Calculated properties

r2SCAN gives the (112̄0) NaCd₄P₃ surface (R3̄m) (d_slab = 8.6 Å) a calculated VBM–CBM gap of 0.73 eV. Experiment gives NaCd4P3 (R-3m) a band gap of 1.0 eV (nanostructure, diffuse reflectance).